At the BLYP level, CsPbI₂Br (space group Pnma) shows a cell length a of 9.335 Å, a lattice constant b of 12.123 Å and a unit-cell edge length c of 9.011 Å. Experiment gives BiTeI (P3m1) a = 4.339, c = 6.854 Å (hexagonal layered polar ambient-pressure phase, x-ray diffraction). According to r2SCAN0, BiTeI (bismuth telluroiodide) (space group P3m1) has a cell length a of 4.369 Å and a unit-cell edge length c of 7.237 Å. In the lab, MnFe2O4 (Fd-3m) shows a = 8.517 Å (spinel, fired 1400 °C in air, water quenched). According to r2SCAN+rVV10, spinel MnFe2O4 (space group Fd-3m) has a cell length a of 8.434 Å. In the lab, TiRh (P4/mmm) shows a = 2.95, c = 3.36 Å (tetragonally distorted CsCl type). According to DFT-LDA, tetragonal TiRh has a cell length a of 2.894 Å and a unit-cell edge length c of 3.357 Å. In experiments on TlCr5Se8 (C2/m), a = 18.699, b = 3.594, c = 8.942 Å (diffraction, on the paper's own axes). At the BLYP level, TlCr5Se8 (space group C2/m) shows a cell length a of 19.560 Å, a lattice constant b of 3.761 Å, a unit-cell edge length c of 9.295 Å and an interaxial angle β of 106.31 °. Measurements on ScB2 (P6/mmm) find a = 3.146, c = 3.517 Å (AlB2 type). At the rVV10 level, AlB2-type scandium diboride shows a cell length a of 3.143 Å and a unit-cell edge length c of 3.536 Å. When Zr2Ag (I4/mmm) is measured, a = 3.246, c = 12.004 Å (X-ray powder diffraction). According to OFR2, Zr2Ag (space group I4/mmm) has a cell length a of 3.247 Å and a unit-cell edge length c of 11.920 Å. In the lab, Ni2HfGa (Fm-3m) shows a = 6.045 Å (diffraction). At the GGA-PBEsol level, Ni₂HfGa (space group Fm3̄m) shows a cell length a of 6.002 Å. In experiments on Pt2Si (I4/mmm), a = 3.933, c = 5.91 Å (α, ZrH2 type, at 34 at.% Si). At the r2SCAN0 level, Pt₂Si (diplatinum silicide) (space group I4/mmm) shows a cell length a of 3.932 Å and a unit-cell edge length c of 5.858 Å. When PdGe (Pnma) is measured, a = 5.782, b = 3.481, c = 6.259 Å (on the paper's own axes). According to r2SCAN0, MnP-type palladium monogermanide (space group Pnma) has a cell length a of 5.727 Å, a lattice constant b of 3.547 Å and a unit-cell edge length c of 6.201 Å. In experiments on LaNiO2 (P4/mmm), a = 3.958, c = 3.363 Å (infinite-layer tetragonal, 300 K, powder XRD). At the revPBE level, infinite-layer LaNiO₂ shows a cell length a of 3.990 Å and a unit-cell edge length c of 3.406 Å. In the lab, ZnGeP2 (I-42d) shows a = 5.46 Å (chalcopyrite, X-ray diffraction). At the rev-vdW-DF2 level, chalcopyrite zinc germanium phosphide shows a cell length a of 5.472 Å and a unit-cell edge length c of 10.786 Å. Experiment gives CdP4 (P21/c) a = 5.27, b = 5.19, c = 7.66 Å (X-ray diffraction, on the paper's own axes). According to rVV10, CdP₄ (cadmium tetraphosphide) (space group P2₁/c) has a cell length a of 5.332 Å, a lattice constant b of 5.232 Å, a unit-cell edge length c of 7.770 Å and an interaxial angle β of 99.77 °. At the rev-vdW-DF2 level, δ-Er2S3 (space group P21/m) shows a cell length a of 10.057 Å, a lattice constant b of 3.952 Å, a unit-cell edge length c of 17.422 Å and an interaxial angle β of 98.67 °. As measured, Pt2Ge (P-62m) has a = 6.683, c = 3.527 Å (Fe2P type). According to r2SCAN0, Fe2P-type Pt2Ge (space group P-62m) has a cell length a of 6.649 Å and a unit-cell edge length c of 3.547 Å. When SrCl2 (Fm-3m) is measured, a = 7 Å (cubic). According to r2SCAN0, fluorite-type strontium chloride has a cell length a of 6.979 Å. Measurements on MnNiSb (F-43m) find a = 5.913 Å (diffraction). At the r2SCAN+D3 level, C1b MnNiSb shows a cell length a of 5.858 Å. Experiment gives Ba3NiTa2O9 (P-3m1) a = 5.755, c = 7.075 Å (1:2 ordered hexagonal perovskite). According to r2SCANh, Ba₃NiTa₂O₉ (barium nickel tantalate) (space group P3̄m1) has a cell length a of 5.748 Å and a unit-cell edge length c of 7.072 Å. When V2O3 (R-3c) is measured, a = 4.952, c = 14.005 Å (corundum, 298 K). At the rVV10 level, corundum-type vanadium(III) oxide shows a cell length a of 4.932 Å and a unit-cell edge length c of 14.311 Å. Measurements on KBH4 (P42/nmc) find a = 4.684, c = 6.571 Å (diffraction). According to vdW-DF-cx, KBH4 (space group P42/nmc) has a cell length a of 4.691 Å and a unit-cell edge length c of 6.576 Å. Experimentally, BaZrS3 (Pnma) has a = 7.056, b = 9.962, c = 6.996 Å (distorted perovskite (GdFeO3 type), single crystal, 100 K, Pnma setting, single-crystal X-ray diffraction, on the paper's own axes). According to RPBE, perovskite barium zirconium sulfide has a cell length a of 7.229 Å, a lattice constant b of 10.123 Å and a unit-cell edge length c of 7.108 Å. When ErAu (Pm-3m) is measured, a = 3.527 Å (diffraction). According to PBE0, ErAu (space group Pm3̄m) has a cell length a of 3.553 Å. When Ag2SO4 (Fddd) is measured, a = 5.796, b = 10.224, c = 12.667 Å (diffraction, on the paper's own axes). At the r2SCAN meta-GGA level, thenardite-type silver sulphate shows a cell length a of 5.563 Å and a unit-cell edge length c of 12.529 Å. Measurements on CoNb2O6 (Pbcn) find a = 14.134, b = 5.702, c = 5.038 Å (orthorhombic columbite, 2.5 K, Pbcn setting, diffraction, on the paper's own axes). According to GGA-PBE, columbite cobalt niobate has a cell length a of 14.206 Å, a lattice constant b of 5.777 Å and a unit-cell edge length c of 5.058 Å. At the r2SCANh level, BaPd(IO₃)₄ (space group P1) shows a cell length a of 5.826 Å, a lattice constant b of 7.358 Å, a unit-cell edge length c of 8.100 Å, a unit-cell parameter α of 105.32 °, an interaxial angle β of 94.38 ° and a lattice angle γ of 112.62 °. Measurements on Fe3Si (Fm-3m) find a = 5.662 Å (diffraction). According to r2SCAN+D4, Fe₃Si (triiron silicide) (space group Fm3̄m) has a cell length a of 5.604 Å. Experimentally, CaZn2N2 (P-3m1) has a = 3.464, c = 6.01 Å (powder X-ray diffraction). At the GGA-PBEsol level, CaZn₂N₂ (space group P3̄m1) shows a cell length a of 3.423 Å and a unit-cell edge length c of 5.945 Å. In experiments on CrC6O6 (Pnma), a = 11.769, b = 11.092, c = 6.332 Å (diffraction, on the paper's own axes). According to GGA-PBEsol, CrC₆O₆ (hexacarbonylchromium) (space group Pnma) has a cell length a of 12.489 Å, a lattice constant b of 11.496 Å and a unit-cell edge length c of 6.642 Å. Measurements on TiNi3 (P63/mmc) find a = 5.11, c = 8.3 Å (η, hexagonal). At the GGA-PBE level, η-TiNi₃ shows a cell length a of 5.109 Å and a unit-cell edge length c of 8.332 Å. Experimentally, Li2S (Fm-3m) has a = 5.7 Å (fluorite). At the rVV10 level, cubic lithium sulfide shows a cell length a of 5.695 Å. Experiment gives SrAl2O4 (P21) a = 8.444, b = 8.822, c = 5.16 Å (298 K, powder diffraction, on the paper's own axes). According to vdW-DF-cx, α-strontium aluminate has a cell length a of 5.182 Å, a lattice constant b of 8.813 Å, a unit-cell edge length c of 8.421 Å and an interaxial angle β of 93.57 °. Measurements on Ti5Ge3 (P63/mcm) find a = 7.552, c = 5.234 Å (Mn5Si3 type (D8_8), X-ray diffraction). According to MS2, Ti₅Ge₃ (space group P6₃/mcm) has a cell length a of 7.513 Å and a unit-cell edge length c of 5.167 Å.